Calculated properties

TlSe-type TlInTe2 [I4/mcm] by GGA-PBEsol (remark: without LO-TO splitting) => highest Γ-point phonon frequency 183 cm-1
rock-salt yttrium monosulfide [#225], at 1 GPa by PET-OMAD-S (machine-learned potential) (remark: without LO-TO splitting) => highest Γ-point phonon frequency 300 cm-1
CaMo2As2 (calcium molybdenum arsenide) [#139] by vdW-DF (remark: without LO-TO splitting) => highest Γ-point phonon frequency 255 cm-1
BaScGeH [P-6m2] by PET-MAD-S 1.6 (machine-learned potential) (remark: without LO-TO splitting) => highest Γ-point phonon frequency 829 cm-1
Ti2RuAl [Fm-3m] by PET-OMat-S (machine-learned potential) (remark: without LO-TO splitting) => highest Γ-point phonon frequency 334 cm-1
hcp Ag [P63/mmc], +1% biaxial strain in the (0001) plane by GGA-PBEsol (remark: without LO-TO splitting) => highest Γ-point phonon frequency 179 cm-1
rock-salt scandium monosulfide [#225], +2% biaxial strain in the (111) plane by PET-MAD-S 1.6 (machine-learned potential) (remark: without LO-TO splitting) => highest Γ-point phonon frequency 312 cm-1
intermetallic AgGa [#187] by GGA-PBEsol (remark: without LO-TO splitting) => highest Γ-point phonon frequency 186 cm-1
CsCl-type ruthenium aluminide by vdW-DF-cx (remark: without LO-TO splitting) => highest Γ-point phonon frequency 321 cm-1
YPO4 [I41/amd], on the lattice of YVO4 by GGA-PBE (remark: without LO-TO splitting) => highest Γ-point phonon frequency 940 cm-1; vs expt.: unstrained YPO4 (I41/amd): highest zone-centre phonon = 1056 cm⁻¹ (295 K, micro-Raman)
TiHfC2 (titanium hafnium carbide) [#141] by r²SCAN (remark: without LO-TO splitting) => highest Γ-point phonon frequency 635 cm-1
GaAl2P2N [#8] by PET-OMat-S (machine-learned potential) (remark: without LO-TO splitting) => highest Γ-point phonon frequency 615 cm-1
intermetallic NiCu2Hg [#123] by PET-OMAD-S (machine-learned potential) (remark: without LO-TO splitting) => highest Γ-point phonon frequency 222 cm-1
TiNiSb [F-43m] by GGA-PBEsol (remark: without LO-TO splitting) => highest Γ-point phonon frequency 227 cm-1
TiTaAl2 [P4/mmm] by MACE-MPA-0 (machine-learned potential) (remark: without LO-TO splitting) => highest Γ-point phonon frequency 284 cm-1
In2GaAs3 (indium gallium arsenide) [#119] by GGA-PBEsol (remark: without LO-TO splitting) => highest Γ-point phonon frequency 241 cm-1
antiperovskite Ni3InN by GGA-PBEsol (remark: without LO-TO splitting) => highest Γ-point phonon frequency 540 cm-1
AlBP2 [#160], +1.6% uniaxial strain along [0001] by optB88-vdW (remark: without LO-TO splitting) => highest Γ-point phonon frequency 674 cm-1
beryllium tungstate [#216] by GGA-PBEsol (remark: without LO-TO splitting) => highest Γ-point phonon frequency 1076 cm-1
lutetium [#194] by GGA-PBEsol (remark: without LO-TO splitting) => highest Γ-point phonon frequency 126 cm-1
Al3P2N [#156] by PET-OMAD-S (machine-learned potential) (remark: without LO-TO splitting) => highest Γ-point phonon frequency 662 cm-1
pyrite-type platinum diarsenide by PET-OMAD-S (machine-learned potential) (remark: without LO-TO splitting) => highest Γ-point phonon frequency 275 cm-1
CuZnSTe [#160] by PET-OMat-S (machine-learned potential) (remark: without LO-TO splitting) => highest Γ-point phonon frequency 316 cm-1
cubic boron nitride, -4.5% biaxial strain in the (001) plane, other dimensions held by SevenNet-0+D3(BJ) (machine-learned potential) (remark: without LO-TO splitting) => highest Γ-point phonon frequency 905 cm-1; vs expt.: unstrained BN (zinc blende (cubic), F-43m): highest zone-centre phonon = 1056 cm⁻¹ (Raman scattering)
fluorite-type LaH2 [Fm-3m] by PET-OMAD-S (machine-learned potential) (remark: without LO-TO splitting) => highest Γ-point phonon frequency 785 cm-1
ZnAl2S4 [Fd-3m] by GGA-PBEsol (remark: without LO-TO splitting) => highest Γ-point phonon frequency 444 cm-1
hcp cadmium, at 4 GPa by PBE+D4 (remark: without LO-TO splitting) => highest Γ-point phonon frequency 138 cm-1
ScInN2 [R3m] by PET-OMat-S+D3(BJ) (machine-learned potential) (remark: without LO-TO splitting) => highest Γ-point phonon frequency 582 cm-1
intermetallic NaIn2 [#227] by revPBE+D3(BJ) (remark: without LO-TO splitting) => highest Γ-point phonon frequency 198 cm-1
Hf2ZrNbN4 (hafnium zirconium niobium nitride) [#119] by r²SCAN (remark: without LO-TO splitting) => highest Γ-point phonon frequency 532 cm-1
YSc2GaN4 [Cmmm] by PET-OMAD-S+D3(BJ) (machine-learned potential) (remark: without LO-TO splitting) => highest Γ-point phonon frequency 645 cm-1
zircon-type lutetium phosphate [#141] by PET-OMAD-S (machine-learned potential) (remark: without LO-TO splitting) => highest Γ-point phonon frequency 1015 cm-1; vs expt.: highest zone-centre phonon = 1067 cm⁻¹ (295 K, micro-Raman)